DFT (r2SCAN) run on CoIrSb2O8 (P-1), +0.75% biaxial strain in the (010) plane finished: cell volume per atom = 11.3 Å^3/atom
SCAN run on full-Heusler VFe2Al, -1% biaxial strain in the (001) plane finished: cell volume per atom = 11.0 Å^3/atom
DFT (r2SCAN) run on Pt7Cu (Fm-3m), at 2.5 GPa finished: cell volume per atom = 14.8 Å^3/atom [experiment: Pt7Cu (Fm-3m) at ambient pressure: volume 14.77 Å³/atom (diffraction)]
DFT (r2SCAN) run on PtZr3S6Se2 (R-3m), +0.8% uniaxial strain along [0001] finished: cell volume per atom = 23.6 Å^3/atom
PET-OMat-S (machine-learned potential) run on MgSc3Ru6Ni2 (R3m) finished: cell volume per atom = 15.6 Å^3/atom
PET-OMat-S (machine-learned potential) run on ilmenite-type lithium metaniobate (R-3) finished: cell volume per atom = 11.6 Å^3/atom [experiment: volume 11.26 Å³/atom (diffraction)]
TM run on Ti3Sn (Pm-3m) finished: cell volume per atom = 17.7 Å^3/atom
r2SCAN+D3(BJ) run on InGaSSe (R3m), -1.6% biaxial strain in the (0001) plane finished: cell volume per atom = 24.8 Å^3/atom
PET-OMAD-S (machine-learned potential) run on Hg2Cd2S2TeSe (Cm), R3m order finished: cell volume per atom = 28.1 Å^3/atom
rev-vdW-DF2 run on ruthenium tetraoxide (C2/c), +2% biaxial strain in the (001) plane finished: cell volume per atom = 15.8 Å^3/atom
PET-OMat-S (machine-learned potential) run on VCuSn2 (P4/mmm) (remark: not the ground state) finished: cell volume per atom = 18.2 Å^3/atom
DFT (PBEsol) run on SrScAg2Ga2 (P-3m1) finished: cell volume per atom = 21.5 Å^3/atom
DFT (PBEsol) run on Hf4RuAlC2 (P-6m2) finished: cell volume per atom = 15.5 Å^3/atom
DFT (PBEsol) run on Na3Ag3As2 (R-3m) finished: cell volume per atom = 22.6 Å^3/atom
DFT (PBEsol) run on Al2AsBi (I-42d) finished: cell volume per atom = 27.0 Å^3/atom
HSE12s run on Fe4O5 (Cmcm) (remark: not the ground state) finished: cell volume per atom = 9.9 Å^3/atom [experiment: volume 9.94 Å³/atom (diffraction)]
DFT (LDA) run on Ag2CdSiO4 (I-4) finished: cell volume per atom = 12.5 Å^3/atom
hybrid DFT (HSE06) run on NbCo2B4 (Immm) finished: cell volume per atom = 8.2 Å^3/atom
BEEF-vdW run on Sc4FeIr (P4/mmm) finished: cell volume per atom = 19.6 Å^3/atom
PET-OMAD-S (machine-learned potential) run on nickel diselenide (C2/m), +3.6% biaxial strain in the (001) plane finished: cell volume per atom = 17.7 Å^3/atom [experiment: unstrained NiSe2 (Pa-3): volume 17.65 Å³/atom (diffraction)]
SevenNet-0+D3(BJ) (machine-learned potential) run on W2SSe2Te (P3m1) finished: cell volume per atom = 20.5 Å^3/atom
DFT (r2SCAN) run on Nb2IrAl3 (P6_3/mmc) finished: cell volume per atom = 15.4 Å^3/atom
DFT (PBEsol) run on La2Pt8NiPd (P6/mmm) finished: cell volume per atom = 17.8 Å^3/atom
hybrid DFT (HSE06) run on Sc6MgZnO2 (Fm-3m), +0.8% biaxial strain in the (110) plane finished: cell volume per atom = 17.4 Å^3/atom
rev-vdW-DF2 run on Zr2WTiTe8 (C2/m) finished: cell volume per atom = 27.4 Å^3/atom
hybrid DFT (HSE06) run on Rb2CdGe (Cmcm) finished: cell volume per atom = 38.3 Å^3/atom
DFT (LDA) run on VCu2Ge (I4/mmm) finished: cell volume per atom = 12.4 Å^3/atom
DFT (r2SCAN) run on PbHg4S5 (I4/mmm), at 1 GPa finished: cell volume per atom = 21.9 Å^3/atom
N12 run on PdAu2Sn4 (R-3m) finished: cell volume per atom = 22.8 Å^3/atom
PET-OMAD-S (machine-learned potential) run on Ta2NbW2V4 (C2/m) finished: cell volume per atom = 15.2 Å^3/atom
hybrid DFT (HSE06) run on Ru3Ga2B2 (Cmmm), +1.2% uniaxial strain along [001] finished: cell volume per atom = 11.3 Å^3/atom
DFT (PBEsol) run on TiZnAl (P6_3/mmc), +2% uniaxial strain along [1-100] finished: cell volume per atom = 15.2 Å^3/atom